compound; space group; experiment; theory; mean atomic volume [Å³ per atom]
spinel CoCr2O4; Fd-3m; volume 10.34 Å³/atom (diffraction); r²SCAN+U; 10.4
TiCu3; P4/nmm; -; DFT (r2SCAN); 12.9
FeTi16Sn3O40; P1; -; DFT (r2SCAN); 10.7
Rb3YF6; Fm-3m; Rb3YF6 (I4/mmm): volume 20.16 Å³/atom (diffraction); r²SCAN+rVV10; 21.4
InRhO3; P21/c; -; DFT (r2SCAN); 11.0
molybdenum digermanide; P6222; MoGe2 (Pnma): volume 15.65 Å³/atom (diffraction); DFT (r2SCAN); 15.0
La5IrSe4; I4/mmm; -; DFT (r2SCAN); 28.3
BaCaFeN2; C2/m; -; DFT (r2SCAN); 19.7
LiTl3O2; C2/m; -; vdW-DF-cx; 19.5
CuCd16Sn15As24P8; P1; -; r²SCAN+rVV10; 26.9
Tl3GeTe3; P-1; -; r²SCAN+rVV10; 34.0
Tb(SeO3)Br; Pnma; -; r²SCAN+rVV10; 19.1
Sr4PdBi8; Pmm2; -; r²SCAN+rVV10; 31.9
Tl2CdSnTe4; I-42m; volume 32.02 Å³/atom (175 K, diffraction); r²SCAN+rVV10; 32.7
Si64O; R-3m; -; DFT (r2SCAN); 20.1
Ni2AuSn4; R-3m; -; DFT (r2SCAN); 19.7